* ordered Ga0.5Al0.5As0.5Sb0.5 [Pmc2_1], +1% (100) biaxial strain, out-of-plane dimension fixed: hybrid DFT (HSE06) theoretical E_gap 0.79 eV
* TiRhAl2 [P4/mmm]: DFT (LDA) N(E) within ~0.2 eV of EF 0.654 states/eV per atom, mean Fermi speed 3.404 10⁵ m/s
* delafossite silver gallium oxide [R-3m], +1% axial strain in the [11-20] direction: DFT-PBEsol volume 12.0 Å^3/atom [experiment: unstrained AgGaO2 (Pna21): volume 13.59 Å³/atom (293 K, diffraction)]
* Ga3Sr [R-3m]: DFT-PBEsol electron-phonon resistivity at 300 K 35.4 micro-ohm cm